{"formula": "Ga4S2SeTe", "case": "2D sheet", "xc": "PBEsol+D3(BJ)", "hole mass (harmonic mean over directions) [m_e]": 0.220}
{"formula": "S6Se2SnW3", "sg": "Pm, No. 6", "xc": "GFN1-xTB (tight binding)", "density of states within about 0.4 eV of the Fermi level [states/eV per atom]": 0.145}
{"formula": "AgPdCuBi", "sg": "P3m1", "xc": "DFT-PBEsol", "energy of formation [eV/atom]": 0.2}
{"formula": "NbO6Rb2Ta", "sg": "P4/mmm, No. 123", "xc": "MACE-MPA-0 (machine-learned potential)", "energy of formation [eV/atom]": -2.6}
{"formula": "AlC3W4", "sg": "P6_3/mmc, No. 194", "xc": "DFT (r2SCAN)", "density of states within about 0.4 eV of the Fermi level [states/eV per atom]": 0.567}
{"formula": "CoF6Ti", "sg": "Fm-3m, No. 225", "case": "-4.5% isotropic strain within the (001) plane", "xc": "AM05", "remark": "not the ground state", "calculated band gap [eV]": 0.0}
{"formula": "NNbO", "sg": "I4_1md, No. 109", "case": "uniaxial strain ∥ [110]: -1%", "xc": "HSE06@PBE", "calculated smallest direct gap [eV]": 2.837, "measured": "NNbO (P21/c): band gap = 2.1 eV (film)"}
{"formula": "Cd4HgSe5", "sg": "P3m1", "case": "P3m1 order with 20% unlike pairs", "xc": "GLLB-SC", "calculated smallest direct gap [eV]": 0.650}
{"formula": "Ti4CN3", "sg": "Cmmm", "case": "+2% biaxial strain in the (001) plane, other dimensions held", "xc": "DFT-PBEsol", "density of states within about 0.2 eV of the Fermi level [states/eV per atom]": 0.368, "energy relative to the unstrained cell [meV/atom]": 15.63, "mean in-plane stress, positive in tension [GPa]": 12.90}
{"formula": "HfWVC3", "sg": "P-3m1", "xc": "SCAN", "density of states within about 0.4 eV of the Fermi level [states/eV per atom]": 0.407}
{"formula": "O4SiSn", "sg": "Cmmm, No. 65", "case": "uniaxial strain ∥ [001]: +0.5%", "xc": "rigid-ion Morse (force field)", "volume [Å³/atom]": 10}
{"formula": "Cd6S3Se2Te", "sg": "Cm, No. 8", "case": "uniaxial strain ∥ [001]: -1.5%", "xc": "Stillinger-Weber (force field)", "volume [Å³/atom]": 27}